| formula | space group | system | lab value | theory | remark | result |
|---|---|---|---|---|---|---|
| Sc₂AlN₃ | #36 | - | - | PBE0 | - | computed band-gap energy 2.62 eV |
| NbIrSi | #62 | - | - | PET-OMat-S (machine-learned potential) | - | formation energy from the elements -0.85 eV/atom |
| Bi₂O₂Se | #139 | - | formation enthalpy = -438 kJ/mol (give or take 0.035, at 298 K, from decomposition pressures) | optB88-vdW | doubtful: it includes the strain energy of another functional's geometry | formation energy from the elements -1.05 eV/atom |
| MgCdSSe | P3m1 | (11-20) surface, 8.3 Å film | - | BLYP | - | computed band-gap energy 2.55 eV |
| Al₂TaVO₈ | #8 | neutral vacant O site (site 5 of 8), supercell size: 36 atoms | - | HSE06+D3(BJ)-ATM | - | computed energy separation between the highest filled and lowest empty states 2.252 eV; net spin magnetic moment per cell 2 Bohr magnetons; largest single-site spin moment (m_max) 0.709 Bohr magnetons |
| Ag₂ClBr | #166 | Hg-for-Ag substitution, 1 of 14 replaced | - | PBEsol | - | computed largest energy gap near the Fermi level 0.857 eV; computed energy separation between the highest filled and lowest empty states 0.000 eV |
| alpha-PbO2-type SnO₂ | - | (001) surface, 7.9 Å slab | SnO2 (Pbcn): band gap = 3.74 eV (film, optical transmission) | PBEsol | - | computed lowest direct band-gap energy E_dir 0.736 eV |
| NaI | Fm-3m | (110) surface, 11.3 Å film | NaI (Fm-3m): electron affinity = 1.5 eV | PBEsol | - | conduction band minimum below the vacuum level 2.38 eV |
| PbS | - | (001) film, about 15 Å thick | - | PBEsol+U | - | conduction band minimum below the vacuum level 3.59 eV |
| β-GaSe | #194 | ultrathin sheet, number of layers: 3 | GaSe (phase not stated): electron affinity = 3.35 eV | revPBE+D3 | - | conduction band minimum below the vacuum level 3.67 eV |
| LiGaO₂ | #141 | (001) surface, 4.3 Å slab | - | SevenNet-l3i5 (machine-learned potential) | - | surface formation energy 1.04 J m⁻² |
| Ni₅Pt₃GeSi₇ | #6 | - | - | PBE | - | formation energy from the elements -0.53 eV/atom |
| TaS₂ | #166 | ultrathin sheet, number of layers: 2 | TaS2 (P63/mmc): work function = 5.6 eV | r2SCAN+rVV10 | - | work function 5.14 eV |
| cuprite Cu₂O | - | (111) surface, 7.4 Å slab | - | PBE | - | surface formation energy 0.76 J m⁻² |
| GeSiO4 | Pc | - | - | PBE | - | mean atomic volume 15.9 Å³/atom |
| SrSnMoO₆ | #149 | - | - | PBE | - | computed lowest direct band-gap energy E_dir 2.172 eV |
| Ca₂Pb₃Sn₃ | #115 | - | - | LDA | doubtful | electronic DOS in a window of about ±0.4 eV centered on the Fermi energy 0.474 states/eV per atom |
| PdPtS2 | Pmm2 | (110) surface, 6.0 Å film | - | PBE | doubtful: it includes the strain energy of another functional's geometry | surface formation energy 0.61 J m⁻² |
| ZrMoP₂ | #44 | (010) surface, 6.8 Å slab | - | WC | - | surface formation energy 2.17 J m⁻² |
| Pt₂Al₃ | #164 | (101̄0) surface, 3.6 Å slab | - | PBEsol | - | work function 4.63 eV |
| NaGe₅ | #113 | In-for-Ge substitution (7-fold site), 10% In substitution | - | WC | doubtful | electronic DOS in a window of about ±0.4 eV centered on the Fermi energy 0.236 states/eV per atom |
| InGaAlAs₃ | #156 | - | - | PBE0 | - | computed largest energy gap near the Fermi level 1.711 eV; computed energy separation between the highest filled and lowest empty states 1.711 eV |
| BaSrCu4B4O12 | I422 | - | - | SCAN | not the ground state | largest single-site spin moment (m_max) 0.659 Bohr magnetons |
| ZrSi₃O₈ | #65 | (100) surface, 9.1 Å slab | - | PBEsol | - | nearest-neighbor distance averaged over all atoms 1.772 Å; geometric slab thickness excluding atomic radii 8.478 Å; minimum distance between any two atoms 1.676 Å |
| RbO | #71 | (100) surface, 8.3 Å slab | - | PBE | - | computed lowest direct band-gap energy E_dir 0.889 eV |
| W₂Mo₂S₅Se₃ | #8 | ultrathin sheet, 1-layer | - | r2SCAN+D3(BJ) | - | cleavage energy E_cl 0.45 J m⁻² |
| SnS₂ | #227 | (001) surface, 5.2 Å slab | - | PBEsol | - | nearest-neighbor distance averaged over all atoms 2.476 Å; geometric slab thickness excluding atomic radii 2.937 Å; minimum distance between any two atoms 2.460 Å |
| theta-Al2O3 | C2/m | (100) surface, 17.4 Å film | - | HSE06 | - | ionization potential (IP) 8.13 eV |
| Si₄GeSn₃ | #160 | - | - | PBEsol | - | cell length a 4.164 Å; lattice constant c 40.83 Å |
| Lu₂TaNbO₈ | #3 | - | - | HSE06 | - | computed largest energy gap near the Fermi level 5.163 eV; computed energy separation between the highest filled and lowest empty states 5.163 eV |
| Ge₃Si₃N₈ | #9 | neutral vacant Si site (site 1 of 3), supercell size: 28 atoms | - | PBE+D3(BJ) | - | computed largest energy gap near the Fermi level 2.269 eV; computed energy separation between the highest filled and lowest empty states 0.000 eV |
| TaNbN | #156 | neutral vacant Nb site, 27-atom supercell, referenced to the pure elements | - | PET-OMat-S (machine-learned potential) | - | defect formation energy 2.16 eV |